First-principles data

* FeSb2O6 in P-31m, no. 162, P-31m-ordered, unlike-pair fraction 67%: DFT-LDA density of states within about 0.4 eV of the Fermi level 0.426 states/eV per atom, spin polarisation near the Fermi level -95.95 %, largest spin moment on one atom 3.640 μB
* Na2SeO4 in Cmcm, no. 63: AM05 volume 14.6 Å³/atom; vs experiment: Na2SeO4 (Fddd): volume = 13.94 Å³/atom (diffraction)
* C24H12Cl4N4O2S8 in P-1, no. 2, under an applied pressure of 3 GPa: DFT-LDA volume 10.5 Å³/atom; vs experiment: C24H12Cl4N4O2S8 (P-1) at ambient pressure: volume = 13.26 Å³/atom (293 K, diffraction)
* litharge (PbO), -2% uniaxial strain parallel to [100]: MN15 calculated smallest direct gap 4.756 eV; vs experiment: unstrained PbO (P4/nmm): smallest direct gap = 2.84 eV (300 K, optical absorption)
* NbPtTe4 in P2/m, no. 10: rev-vdW-DF2 volume 26.9 Å³/atom
* Y3InS6 in Cmc21: DFT (PBEsol) calculated smallest direct gap 2.004 eV
* InN in P42/mnm, -1.5% biaxial strain in the (001) plane: AM05 calculated band gap 0.00 eV; vs experiment: unstrained InN (phase not stated): band gap = 0.7 eV (approximate, revised value)
* C6H8I2N2Ni in P2/c: r2SCAN+rVV10 volume 13.6 Å³/atom
* SNAS (Sr3Al3Si2NbO14): optB88-vdW (remark: doubtful) mean electron mass 2.51 m_e
* TaTi2S4Se2 in P3m1: HSE06+D3(BJ) calculated band gap 0.00 eV
* RbAgC2 in P42/mmc, no. 131: r2SCAN meta-GGA energy of formation 0.27 eV/atom
* MgIn2Se4 in I422, at 4 GPa: r2SCAN meta-GGA volume 24.2 Å³/atom